Calculated properties

In4(P2S6)3 [P21/c] by BLYP (remark: it relaxed far from the starting structure) → lattice constant a 12.618 Å, lattice constant b 10.946 Å, lattice constant c 19.090 Å, cell angle β 100.99 degrees
TaPt3 [P21/m] by vdW-DF-cx → lattice constant a 4.879 Å, lattice constant b 5.546 Å, lattice constant c 9.295 Å, cell angle β 100.62 degrees
B4C [Cm] by HSE → lattice constant a 8.736 Å, lattice constant b 5.574 Å, cell angle β 118.86 degrees
orthorhombic I [Cmce] by vdW-DF2 → lattice constant a 7.801 Å, lattice constant b 4.855 Å, lattice constant c 10.010 Å [measured: a = 7.159, b = 4.691, c = 9.801 Å (100 K, diffraction, on the paper's own axes)]
CdCl2-type CoCl2 by GGA-PBE → lattice constant a 3.551 Å, lattice constant c 20.013 Å [measured: a = 3.544 Å (CdCl2 type)]
C15 HfZn2 [Fd-3m] by BEEF-vdW → lattice constant a 7.374 Å [measured: a = 7.32 Å (experimental value quoted from Drašner and Blažina)]
eitelite Na2Mg(CO3)2 by LAK → lattice constant a 4.906 Å, lattice constant c 16.222 Å [measured: a = 4.938, c = 16.388 Å (298 K, synchrotron powder XRD)]
LuFe2O4 [R-3m] by revPBE+D3 (remark: D3 may have made this false) → lattice constant a 3.419 Å, lattice constant c 25.197 Å [measured: a = 3.44, c = 25.3 Å (rhombohedral layered, 300 K, hexagonal setting, diffraction)]
NdAlO3 [R-3c] by GGA-PBE → lattice constant a 5.385 Å, lattice constant c 13.011 Å [measured: a = 5.339, c = 12.999 Å (trigonal)]
NaCeP2Se6 [P21/c] by revPBE+D3 → lattice constant a 11.835 Å, lattice constant b 7.529 Å, lattice constant c 11.489 Å, cell angle β 111.47 degrees
Re2C [P63/mmc] by r2SCAN+D3 → lattice constant a 2.838 Å, lattice constant c 9.827 Å [measured: a = 2.842, c = 9.858 Å (powder XRD)]
Pr2Te4O11 [C2/c] by RPBE → lattice constant a 13.113 Å, lattice constant b 5.334 Å, lattice constant c 18.179 Å, cell angle β 98.11 degrees
Ti2AlC MAX phase by B3LYP → lattice constant a 3.075 Å, lattice constant c 13.719 Å [measured: a = 3.04 Å (Cr2AlC type)]
MnP-type NiSi by r²SCAN → lattice constant a 5.105 Å, lattice constant b 3.353 Å, lattice constant c 5.559 Å [measured: a = 5.182, b = 3.334, c = 5.619 Å (powder X-ray diffraction, on the paper's own axes)]
Re3B [Cmcm] by PBE+D3 → lattice constant a 2.886 Å, lattice constant b 9.339 Å, lattice constant c 7.284 Å [measured: a = 2.89, b = 9.313, c = 7.258 Å (diffraction, on the paper's own axes)]
olivine Cd2GeO4 by AM05 → lattice constant a 11.227 Å, lattice constant b 6.585 Å, lattice constant c 5.214 Å [measured: a = 11.12, b = 6.57, c = 5.19 Å (diffraction, on the paper's own axes)]
hexagonal Sc3In [P63/mmc] by PBE0 → lattice constant a 6.389 Å, lattice constant c 5.237 Å [measured: a = 6.42, c = 5.18 Å (X-ray diffraction)]
6H-perovskite Ba3ZnSb2O9 by r2SCAN+rVV10 → lattice constant a 5.839 Å, lattice constant c 14.434 Å [measured: a = 5.854, c = 14.45 Å (diffraction)]
AlB2-type CrB2 by vdW-DF2 → lattice constant a 2.972 Å, lattice constant c 3.150 Å [measured: a = 2.97, c = 3.07 Å (diffraction)]
USi3 [Pm-3m] by GGA-PBEsol → lattice constant a 3.985 Å [measured: a = 4.035 Å (Cu3Au type)]
BiCdO2Cl [P21/m] by PBE+D3 → lattice constant a 6.094 Å, lattice constant b 4.190 Å, lattice constant c 7.595 Å, cell angle β 100.64 degrees [measured: a = 7.588, b = 4.14, c = 6.059 Å (293 K, powder X-ray diffraction, on the paper's own axes)]
BaGa2Si2O8 [C2/c] by revPBE → lattice constant a 13.761 Å, lattice constant b 13.504 Å, lattice constant c 8.905 Å, cell angle β 100.69 degrees
Hg2SO4 [P2/c] by HSE → lattice constant a 6.273 Å, lattice constant b 4.625 Å, lattice constant c 8.565 Å, cell angle β 92.87 degrees [measured: a = 6.277, b = 4.429, c = 8.36 Å (single crystal, 295 K, single-crystal X-ray diffraction, on the paper's own axes)]
jalpaite (Ag3CuS2) by PBE+D3 → lattice constant a 8.124 Å, lattice constant c 12.547 Å [measured: a = 8.673, c = 11.756 Å (jalpaite)]